CaAg2S2 (P-3m1); PBEsol+D3(BJ); V/N: 19.2 Å^3/atom
cubic diamond (C), biaxially strained by -1.2% in the (110) plane; MS0; V/N: 5.5 Å^3/atom [measured: unstrained C (Fd-3m): volume 5.67 Å³/atom (323 K, diffraction)]
ordered Hg0.5Cd0.5S (P3m1); DFT (PBEsol); V/N: 25.2 Å^3/atom
NbSi5C6 (P3m1); DFT (PBEsol); V/N: 10.9 Å^3/atom
InGa5Te3Se3 (Cm), -1% uniaxial strain along [010]; rVV10; V/N: 29.2 Å^3/atom
ordered In0.25Ga0.75As (Pmm2), biaxially strained by -0.5% in the (010) plane; PET-OMAD-S (machine-learned potential); V/N: 23.9 Å^3/atom
TiWS2Te2 (P3m1); r2SCAN+D3(BJ); V/N: 22.3 Å^3/atom
Ta2RhCu (P4/mmm); DFT (LDA); V/N: 14.6 Å^3/atom
AlScCu2O2Te2 (P4mm); DFT (r2SCAN); V/N: 16.2 Å^3/atom
SnSi6C (Pm); hybrid DFT (HSE06); V/N: 18.5 Å^3/atom
Cu2SnSeTe2 (Cmc21); PET-OMat-S (machine-learned potential); V/N: 27.6 Å^3/atom
full-Heusler Co2MnSb, at 3 GPa; DFT (PBEsol); V/N: 12.8 Å^3/atom
Mg3Sc (P63/mmc); DFT (r2SCAN); V/N: 22.8 Å^3/atom
ordered Sn0.5Si0.125Ge0.375 (R3m); MACE-MPA-0 (machine-learned potential); V/N: 28.6 Å^3/atom
Sr2AlTaO6 (P4/mmm); DFT (PBEsol); V/N: 12.0 Å^3/atom
BaCa2P2 (P-3m1), uniaxial [11-20] strain of -1.5%; DFT (PBEsol); V/N: 29.7 Å^3/atom
Ag2GeTe3 (Imm2); DFT (PBEsol); V/N: 30.3 Å^3/atom
BaLaN (P4/nmm); MACE-MPA-0 (machine-learned potential) (remark: doubtful: it relaxed to a cell whose proportions differ from the given one's by over 8%); V/N: 34.6 Å^3/atom
chalcopyrite CuInSe2; DFT (PBEsol); V/N: 24.1 Å^3/atom [measured: volume 24.29 Å³/atom (diffraction)]
ordered Mg0.2Zn0.8S0.2Se0.8 (I-4m2), uniaxial [001] strain of -2%; DFT (LDA); V/N: 22.2 Å^3/atom
LaNi2Al3 (P6/mmm); DFT (r2SCAN); V/N: 16.8 Å^3/atom [measured: LaNi2Al3 (Cmcm): volume 17.06 Å³/atom (diffraction)]
CrIr3 (Pm-3m), uniaxial [111] strain of +3%; vdW-DF; V/N: 14.7 Å^3/atom
Cs2HgTe (Fm-3m); DFT (LDA); V/N: 39.3 Å^3/atom
CuHg2GaS4 (I-4); DFT (PBEsol); V/N: 21.6 Å^3/atom
Sr2GaNbO6 (Fm-3m); vdW-DF2; V/N: 13.2 Å^3/atom
CaAgCuSi2 (I-4m2), at 1.5 GPa; DFT (PBEsol); V/N: 16.9 Å^3/atom
zinc-blende SiGe (F-43m), +0.75% uniaxial strain along [110]; DFT (PBEsol); V/N: 21.3 Å^3/atom
fcc Pt, biaxially strained by -0.5% in the (110) plane; r2SCAN+SOC; V/N: 15.3 Å^3/atom [measured: unstrained Pt (Fm-3m): volume 15.08 Å³/atom (diffraction)]
BaSe3 (P-421m), at 1.5 GPa; DFT (PBEsol); V/N: 25.9 Å^3/atom [measured: BaSe3 (P-421m) at ambient pressure: volume 28.15 Å³/atom (diffraction)]
Ca2RhPdGa (Imm2); GAM; V/N: 22.4 Å^3/atom
CaGe3S4 (Pm); r2SCAN+rVV10 (remark: doubtful: this method may have relaxed the cell to another structure than the given one); V/N: 20.7 Å^3/atom
Ba3Hf2PbO9 (P-3m1); DFT (PBEsol); V/N: 14.7 Å^3/atom